First-principles data

Compound	Symmetry	System	lab value	Method	Remark	Result
CaOsO₃	#140	-	-	MACE-MPA-0 (machine-learned potential)	-	energy of formation -1.84 eV/atom
Ti₂CuZnSi₄	#115	-	-	PBEsol	-	density of states within about 0.2 eV of the Fermi level 0.203 states/eV per atom
Ba2ZrTiO6	P4mm	-1% biaxial strain in the (001) plane	-	PBE	doubtful	hole mass (harmonic mean over directions) 1.271 m_e
PbVB3O7	Cmme	-	-	PBE+U	-	energy of formation -2.59 eV/atom
WNbO₄	#65	-	-	PBEsol	without LO-TO splitting	top optical phonon 696 cm-1
BePbF4	Pnma	-	a = 8.435, b = 5.341, c = 6.875 Å (diffraction, on the paper's own axes)	rev-vdW-DF2	-	lattice constant a 8.988 Å; lattice constant b 5.389 Å; lattice constant c 7.244 Å; density 5.532 g/cm³; mean distance to the nearest neighbour 1.691 Å; shortest distance from Pb to its first shell of neighbours 2.345 Å
cubic strontium titanium oxide	-	+0.5% uniaxial strain along [111]	-	SCAN	doubtful: it includes the strain energy of another functional's geometry	energy relative to the unstrained cell -1.349 meV/atom
NbMoTe₄	#187	-	-	rev-vdW-DF2	-	density 7.480 g/cm³; mean distance to the nearest neighbour 2.768 Å; lattice constant a 3.604 Å; lattice constant c 13.80 Å; mean distance from the Mo site to its 6 nearest neighbours 2.743 Å
TiSiC₂	#156	P3m1 order with 38% unlike pairs	-	PBE	-	energy relative to the P3m1 order with 25% unlike pairs 25.95 meV/atom
CuAu-I ordered Ga₀.₅In₀.₅As	#115	+0.5% biaxial strain in the (001) plane	-	PET-OMat-S (machine-learned potential)	-	energy relative to the unstrained cell 0.337 meV/atom; mean in-plane stress, positive in tension 0.399 GPa
rock-salt vanadium mononitride	-	-	Debye temperature = 420 K (calorimetric); VN (Fm-3m): Poisson's ratio = 0.256 (film, VRH average of measured elastic constants); VN (cubic, Fm-3m): C44 = 138 GPa (epitaxial single-crystal film on MgO(001), 1.2 um thick, SAW velocity directional variation)	PBEsol	-	elastic constant C44 135.2 GPa; Poisson's ratio (Hill average) 0.281; longitudinal speed of sound in a polycrystal 9.548 km/s; transverse speed of sound in a polycrystal 5.270 km/s; elastic Debye temperature 857.8 K
Li₂NbBiO₆	#148	-	-	r²SCAN	-	computed band gap 1.62 eV